First-principles data

CdS (R3m) / DFT (PBEsol) (remark: without LO-TO splitting) / top optical phonon 295 cm-1; vs experimental value: CdS (F-43m): highest zone-centre phonon = 246 cm⁻¹ (film, 4.1 nm, 100 K, in situ resonant Raman)
CdHgSTe (Cm), shear strain of +2.4% between the [010] and [001] directions / DFT (PBEsol) (remark: without LO-TO splitting) / top optical phonon 274 cm-1
LaInSeS (Pm), on the lattice of LaAlSeS / DFT (PBEsol) (remark: without LO-TO splitting) / top optical phonon 231 cm-1
Al6P2AsSb3 (P3m1) / r2SCAN meta-GGA (remark: without LO-TO splitting) / top optical phonon 439 cm-1
RbKPdC2 (rubidium potassium palladium carbide) (P3m1) / r2SCAN meta-GGA (remark: without LO-TO splitting) / top optical phonon 1863 cm-1; vs experimental value: RbKPdC2 (alloy, P-3m1): highest zone-centre phonon = 1842 cm⁻¹ (Raman)
Zn4S2SeTe (Amm2) / r2SCAN meta-GGA (remark: without LO-TO splitting) / top optical phonon 292 cm-1
B11 TiAu (P4/nmm) / PET-OMAD-S (machine-learned potential) (remark: without LO-TO splitting) / top optical phonon 282 cm-1
HfTi2SiC4 (P3m1), +1.6% biaxial strain in the (0001) plane / r2SCAN meta-GGA (remark: without LO-TO splitting) / top optical phonon 819 cm-1
zinc-blende CdTe (F-43m), at 2 GPa / DFT (PBEsol) (remark: without LO-TO splitting) / top optical phonon 153 cm-1; vs experimental value: CdTe (F-43m) at ambient pressure: highest zone-centre phonon = 141 cm⁻¹ (Raman scattering)
Li3Ti3Ir3SnSi2 (Imm2), ε_biax = +2.25% in the (100) plane, all other strains zero / r2SCAN meta-GGA (remark: without LO-TO splitting) / top optical phonon 464 cm-1
silicon carbide (I212121) / DFT (PBEsol) (remark: without LO-TO splitting) / top optical phonon 864 cm-1; vs experimental value: SiC (3C (zinc blende), F-43m): highest zone-centre phonon = 797.5 cm⁻¹ (292 K, FTIR reflectance)
BaPt4Ga (F-43m) / r2SCAN meta-GGA (remark: without LO-TO splitting) / top optical phonon 202 cm-1
LiCuGa2Se4 (I-42m) / DFT (PBEsol) (remark: without LO-TO splitting) / top optical phonon 386 cm-1
CsNa2Sc3Se6 (Cm) / DFT (PBEsol) (remark: without LO-TO splitting) / top optical phonon 281 cm-1
Ba-Mg-Zn-Ga compound BaMgZnGa2 (I-4m2), under uniaxial strain of -1% in the [110] direction / HSE06 hybrid DFT (remark: without LO-TO splitting) / top optical phonon 227 cm-1
H4SnNCl3 (R3), pressurized to 1.5 GPa / rVV10 (remark: without LO-TO splitting) / top optical phonon 3295 cm-1